DFT results

Experiment gives unstrained BiNbO4 (Pnna) a highest zone-centre phonon of 894 cm⁻¹ (powder, Raman scattering at room temperature). Within DFT-PBEsol, orthorhombic BiNbO$_{4}$ (No. 36) ((001) biaxial strain, ε$_{∥}$ = +2%, ε$_{⊥}$ = 0) (remark: without LO-TO splitting) is found to have a highest-frequency Γ mode without LO–TO splitting of 860 cm-1.
monoclinic Hg$_{4}$O$_{2}$TeS (No. 8) was studied in MACE-MPA-0 (machine-learned potential), where its enthalpy of formation equals -0.22 eV atom⁻¹.
Within PBEsol+SOC, cubic CrRu$_{3}$ (No. 221) is found to have a DOS within ~0.2 eV of E$_{F}$ of 1.075 states/eV per atom.
orthorhombic VCr$_{3}$ (No. 71) was studied in DFT-r2SCAN, where its enthalpy of formation equals 0.13 eV atom⁻¹.
Within DFT-PBEsol, CaZn2O3 (P31m) is found to have a mean atomic volume of 13.4 Å^3/atom.
Within DFT-PBEsol, orthorhombic Be$_{2}$Zn$_{3}$Se$_{4}$Te (No. 44) is found to have a mean atomic volume of 21.1 Å^3/atom.
tetragonal ordered Ba$_{0.5}$Sr$_{0.5}$Mg (No. 123) was studied in DFT-PBEsol, where its enthalpy of formation equals -0.06 eV atom⁻¹.
Within DFT-PBEsol, Ga2SSeTe (Cm) is found to have a bulk modulus of 30 GPa.